r²SCAN run on Ti3Co2PdSi3 (titanium cobalt palladium silicide) [Cm, #8] finished: volume = 14.7 Å³ per atom
rev-vdW-DF2 run on BiPOS2 [P4/nmm, #129], P = 3 GPa finished: volume = 17.5 Å³ per atom
PET-OMat-S (machine-learned potential) run on Sr2Ag2CoO2Se2 [I4/mmm] finished: volume = 18.8 Å³ per atom
SevenNet-l3i5 (machine-learned potential) run on intermetallic Mn2CuGa [P4/mmm, #123] finished: volume = 13.4 Å³ per atom
PET-OMAD-S (machine-learned potential) run on Ta11W [Cmmm] finished: volume = 17.5 Å³ per atom
r²SCAN run on Pb2Hf2ZrO8 [C2/m], at 15 GPa finished: volume = 14.0 Å³ per atom
r²SCAN run on pyrite iridium dioxide finished: volume = 9.8 Å³ per atom [observed: IrO2 (P42/mnm): volume = 10.68 Å³/atom (diffraction)]
r²SCAN run on In2SnGeGa2Te6 [Amm2, #38] finished: volume = 28.8 Å³ per atom
MS0 run on tungsten digermanide [I4/mmm, #139] finished: volume = 14.9 Å³ per atom
GGA-PBEsol run on indium(III) nitride [R3m, #160] finished: volume = 15.5 Å³ per atom [observed: InN (P63mc): volume = 15.39 Å³/atom (diffraction)]
GGA-PBEsol run on Au5Cd4 [I4/mmm] finished: volume = 18.2 Å³ per atom
PET-OMAD-S (machine-learned potential) run on In4SiS3 [Fmmm, #69] finished: volume = 21.3 Å³ per atom
r²SCAN run on Sr4In2Zn6Sn3Ge5 [Fmm2, #42], biaxial ε∥ = +1.5%, (001) plane finished: volume = 23.6 Å³ per atom
r²SCAN run on titanium(II) selenide [P63/mmc, #194] finished: volume = 17.2 Å³ per atom [observed: volume = 17.06 Å³/atom (diffraction)]
GGA-PBEsol run on Hf2GaC (hafnium gallium carbide) [R3m, #160], P = 2 GPa finished: volume = 15.7 Å³ per atom
r²SCAN run on Cd4PbS5 [R3m] finished: volume = 27.2 Å³ per atom